At the SevenNet-0 (machine-learned potential) level, GaZnInO₄ in R3m, no. 160 shows a formation energy of -1.68 eV per atom.
According to PBE+D3(BJ), MoAsF in R3m (remark: doubtful) has a reciprocal of the direction-averaged inverse hole effective mass of 1.778 m_0.
According to WC, marcasite-type RuAs₂ in Pnnm, no. 58 (+0.5% [010] uniaxial strain) has an average volume per atom of 17.0 Å^3/atom. In experiments on unstrained RuAs2 (Pnnm), the volume is 16.61 Å³/atom (diffraction).
At the BLYP level, Ti2CoCu in P4/mmm shows a density of states within about 0.2 eV of the Fermi energy of 1.294 states/eV per atom and a spin polarization around the Fermi energy of -1.23 %.
At the PBEsol+D3 level, ordered Ga₀.₇₅Al₀.₂₅P in Amm2, no. 38 (biaxial ε_∥ = -2%, (001) plane) shows a reciprocal of the direction-averaged inverse hole effective mass of 0.228 m_0.
According to PBEsol, a 2D sheet of ordered YCI₀.₅Br₀.₅ has a density of states within about 0.2 eV of the Fermi energy of 0.302 states/eV per atom.
At the PBE level, PtCoGeSi in Pmc2₁, no. 26 (-3% [100] uniaxial strain) shows a density of states within about 0.2 eV of the Fermi energy of 0.299 states/eV per atom, an energy relative to the unstrained structure of 4.324 meV atom⁻¹ and a uniaxial stress σ (positive in tension) of -2.789 GPa.
According to HSE06, a 2D sheet of SnPtS₄ has an electron affinity χ of 4.64 eV.
At the HSE06@PBE level, ordered In₀.₅Al₀.₅P₀.₅As₀.₅ in R3m, no. 160 (biaxial ε_∥ = +3%, (0001) plane) shows a calculated E_gap of 1.40 eV.
At the r2SCAN level, TaTi2IrO8 in Pmmm shows a formation energy of -2.67 eV per atom.
According to r2SCAN, cubic BaCl2 in Fm-3m (+0.75% uniaxial strain along [001]) (remark: doubtful) has a reciprocal of the direction-averaged inverse hole effective mass of 1.262 m_0.
At the PBEsol level, calcite LuBO₃ in R3̄c, no. 167 shows an average volume per atom of 11.2 Å^3/atom. Experiment gives LuBO3 (R-3c) a volume of 11.31 Å³/atom (diffraction).